Simulation summary

1. fcc Ir (Fm-3m): revTPSS average volume per atom 14.0 A^3/atom [experiment: volume 14.15 Å³/atom (diffraction)]
2. 1T-TiSe2: r2SCAN0 average volume per atom 23.3 A^3/atom [experiment: volume 21.60 Å³/atom (diffraction)]
3. tetragonal WSi2 (I4/mmm): BEEF-vdW average volume per atom 13.6 A^3/atom [experiment: volume 13.48 Å³/atom (diffraction)]
4. monoclinic NiP2: DFT (PBEsol) average volume per atom 14.2 A^3/atom [experiment: volume 14.50 Å³/atom (diffraction)]
5. rhombohedral Sb (R-3m): vdW-DF-cx average volume per atom 30.3 A^3/atom [experiment: volume 29.96 Å³/atom (4 K, diffraction)]
6. orthorhombic perovskite SrZrO3 (Pnma): RPBE average volume per atom 14.5 A^3/atom [experiment: volume 13.79 Å³/atom (diffraction)]
7. Ag2Mo2O7 (P-1): r2SCAN+D3 average volume per atom 13.0 A^3/atom [experiment: volume 13.37 Å³/atom (diffraction)]
8. GdCd4O(BO3)3 (Cm): DFT-LDA average volume per atom 11.5 A^3/atom [experiment: volume 12.04 Å³/atom (293 K, diffraction)]